NbWMoSe6 (space group #8) was studied in rVV10, where its volume equals 21.7 Å³/atom.
Within PET-OMat-S (machine-learned potential), AcLaTl2Te3Se (space group #12) (biaxially strained by +0.5% in the (001) plane) is found to have a volume of 38.8 Å³/atom.
Within LDA, C4H6Cl10Si4 (space group #2) (8 GPa) is found to have a volume of 13.1 Å³/atom. Measurements on C4H6Cl10Si4 (P-1) at ambient pressure find a volume of 18.94 Å³/atom (293 K, diffraction).
Within PBEsol, Ag9Cu3Sn4 (space group #6) (biaxially strained by -3% in the (010) plane) is found to have a volume of 16.7 Å³/atom.
Ir5Ni7 (space group #156) was studied in SevenNet-0 (machine-learned potential), where its volume equals 12.6 Å³/atom.
CeFe2Zn3 (space group #191) was studied in PET-OMat-S (machine-learned potential), where its volume equals 16.1 Å³/atom.
Within PET-OMat-S (machine-learned potential), La2CoAg (space group #11) (remark: doubtful: it relaxed to a cell whose proportions differ from the given one's by over 8%) is found to have a volume of 25.8 Å³/atom.
MgCdZn5O7 (space group R3m) (at 7.5 GPa) was studied in PET-MAD-S 1.6 (machine-learned potential), where its volume equals 11.7 Å³/atom.
Cr3Ir (space group Pm-3n) was studied in GAM, where its volume equals 12.3 Å³/atom. When Cr3Ir (Pm-3n) is measured, the volume is 12.71 Å³/atom (diffraction).
Within PBEsol, HfOS (space group #198) (uniaxial [001] strain of +3%) is found to have a volume of 15.1 Å³/atom.
Within WC, Ca3Y (space group #65) (6 GPa) is found to have a volume of 30.1 Å³/atom.
Within r2SCAN, Fe2Pt3Co2 (space group #12) is found to have a volume of 13.3 Å³/atom.
Within PET-OMat-S (machine-learned potential), CuAl6 (space group C2/m) (at 10 GPa) is found to have a volume of 14.2 Å³/atom.
Cd3N (space group P-6m2) was studied in MACE-MPA-0 (machine-learned potential), where its volume equals 18.7 Å³/atom.
C14H14N4S6 (space group #2) was studied in rVV10, where its volume equals 11.5 Å³/atom.
ScAg2AsS4 (space group P2/m) was studied in HSE06, where its volume equals 19.2 Å³/atom.